Computed values

r2SCAN gives BeV$_{2}$SiO$_{8}$ in C2 an electronic permittivity by r2SCAN of 2.75. r2SCAN predicts that Na$_{2}$MgSiO$_{4}$ in Pc has an electronic permittivity by r2SCAN of 2.41. r2SCAN predicts that GaAsO3 in P21 has an electronic permittivity by r2SCAN of 3.67. r2SCAN gives PbSnF6 in R-3 an electronic permittivity by r2SCAN of 2.82. r2SCAN predicts that Li$_{2}$SiTeO$_{6}$ in P-31c has an electronic permittivity by r2SCAN of 3.22. r2SCAN gives vacancy-ordered double perovskite Cs2PtBr6 in Fm-3m an electronic permittivity by r2SCAN of 3.83. r2SCAN predicts that matlockite-type strontium fluorochloride in P4/nmm has an electronic permittivity by r2SCAN of 2.76. When it is measured, the electronic permittivity is 2.71 (in the basal plane). r2SCAN predicts that NaMgSb in P4/nmm has an electronic permittivity by r2SCAN of 7.65. r2SCAN predicts that Be$_{3}$Hf$_{2}$O$_{7}$ in P-42$_{1}$m has an electronic permittivity by r2SCAN of 4.02. r2SCAN predicts that K$_{2}$AgAs in Cmcm has an electronic permittivity by r2SCAN of 6.27. r2SCAN predicts that CsHSO4 in P1 has an electronic permittivity by r2SCAN of 2.27. r2SCAN gives CsGaS$_{2}$-mC16 in C2/c an electronic permittivity by r2SCAN of 3.67. r2SCAN gives Y(OH)F$_{2}$·H$_{2}$O in Pnma an electronic permittivity by r2SCAN of 2.59. r2SCAN gives PbSn$_{2}$F$_{6}$ in P-1 an electronic permittivity by r2SCAN of 3.47. r2SCAN predicts that CsRbPa2Se6 in Fm-3m has an electronic permittivity by r2SCAN of 8.91. r2SCAN predicts that IrSi3P3 in Cm has an electronic permittivity by r2SCAN of 13.35. r2SCAN gives YZrO$_{2}$N in P6$_{3}$cm an electronic permittivity by r2SCAN of 5.06. r2SCAN gives pyrochlore lutetium pyrogermanate in Fd-3m an electronic permittivity by r2SCAN of 4.10. r2SCAN gives tetragonal Fr3AlCl6 in P42/m an electronic permittivity by r2SCAN of 2.83. r2SCAN predicts that LiClO4 in F-43m has an electronic permittivity by r2SCAN of 1.74. r2SCAN predicts that Li$_{2}$CdAl$_{2}$Te$_{5}$ in C2 has an electronic permittivity by r2SCAN of 6.05. r2SCAN predicts that lithium tetrafluoroborate in Cmcm has an electronic permittivity by r2SCAN of 1.79. r2SCAN gives sodium sulfate-V an electronic permittivity by r2SCAN of 2.19. r2SCAN predicts that cubic perovskite CsCaF3 in Pm-3m has an electronic permittivity by r2SCAN of 2.29. r2SCAN gives CaAl2Se4 in Cccm an electronic permittivity by r2SCAN of 5.38. r2SCAN predicts that Al$_{4}$BAs$_{5}$ in I-4 has an electronic permittivity by r2SCAN of 9.02. r2SCAN predicts that AuAlS$_{2}$ in R-3m has an electronic permittivity by r2SCAN of 7.12. r2SCAN predicts that RbYMgF$_{6}$ in F-43m has an electronic permittivity by r2SCAN of 2.02. r2SCAN predicts that Ca$_{3}$PbHgO$_{6}$ in R-3c has an electronic permittivity by r2SCAN of 4.55. r2SCAN gives Cs$_{2}$AgTaSe$_{4}$ in C2 an electronic permittivity by r2SCAN of 4.08. r2SCAN gives lutetium oxychloride in R-3m an electronic permittivity by r2SCAN of 3.47. r2SCAN gives Mg$_{4}$OF$_{6}$ in P6$_{3}$mc an electronic permittivity by r2SCAN of 2.21.